First-principles data

GGA-PBE run on zincblende boron nitride finished: mean atomic volume = 6 Å³ per atom [expt.: volume = 5.91 Å³/atom (diffraction)]
rev-vdW-DF2 run on WVP2Cl2 in P-6m2 finished: average DOS within approximately ±0.2 eV of the Fermi level = 0.734 states/eV per atom
MACE-MPA-0+D3(BJ) (machine-learned potential) run on Ga₂Ge₄O₁₁ in #2 (remark: without LO-TO splitting) finished: maximum zone-center phonon frequency (no LO-TO splitting) = 919 1/cm
DFT-LDA run on heazlewoodite (trinickel disulphide), under biaxial strain of +3.6% in the (11-20) plane finished: mean atomic volume = 13 Å³ per atom [expt.: unstrained Ni3S2 (R32): volume = 13.60 Å³/atom (diffraction)]